Simulation summary

Crystal & Space group & Case & Method & Remark & Result & experiment \\
\hline
B1 lead telluride & - & - & DFT (PBEsol) & - & incompressibility 45 GPa & bulk modulus 38.9 GPa (NaCl-type, 298 K, X-ray diffraction) \\
cubic cadmium telluride & F$\bar{4}$3m & (111) plane strained biaxially by +1.5% & DFT (PBEsol) & - & a-axis lattice constant 6.509 angstrom; ρ 5.784 g/cm3; average distance from each atom to its closest neighbor 2.807 angstrom; minimum first-shell coordination distance d$_{min}$ of Te 2.807 angstrom; d$_{max}$ from Te to its first coordination shell 2.822 angstrom; out-of-plane strain ε$_{⊥}$ for the (111) orientation -1.216 % & unstrained CdTe (F-43m): a = 6.477 Å, density 5.85 g/cm³ (300 K) \\
trigonal calcium magnesium phosphide (CaMg$_{2}$P$_{2}$) & P$\bar{3}$m1 & - & DFT (PBEsol) & - & lowest Γ-point phonon frequency excluding acoustic modes (imaginary reported as negative) 164.9 1/cm; orientationally averaged electronic relative permittivity ε$_{r}$,∞ 8.169; mean κ$_{lat}$ (T = 300 K) 7.505 W/(m·K); basal-plane (⊥ c) lattice thermal conductivity at room temperature 7.553 W/(m·K); c-axis κ$_{lat}$ at room temperature 7.407 W/(m·K); directionally averaged lattice thermal conductivity at room temperature without isotope scattering 7.687 W/(m·K) & - \\
tetragonal Al$_{2}$AsSb & P$\bar{4}$m2 & - & revPBE & - & effective mass of electrons 0.15 m0 & - \\
cubic hafnium platinum silicide (HfPtSi) & F$\bar{4}$3m & - & vdW-DF-cx & - & calculated band gap 1.30 eV & - \\
rock-salt magnesium oxide & - & (001) plane strained biaxially by -1% & PBE+D3(BJ) & - & volume per atom 9.1 Å³/atom & unstrained MgO (Fm-3m): volume 9.33 Å³/atom (diffraction) \\
hexagonal Al$_{2}$CGe & P6$_{3}$/mmc & - & AM05 & - & volume per atom 13.1 Å³/atom & - \\
hcp lanthanum & P6$_{3}$/mmc & under 8 GPa pressure & r2SCAN meta-GGA & doubtful & DOS within ~0.2 eV of E$_{F}$ 1.387 states/eV per atom & - \\